1. Br1 C1 N1 [I4mm], at 2 GPa: HSE06+D3 calculated Eg 5.87 eV
2. CBr4 [Cmc21]: r2SCAN+D3(BJ) atomic volume 30.9 Å^3/atom [measured: CBr4 (C2/c): volume = 31.88 Å³/atom (diffraction)]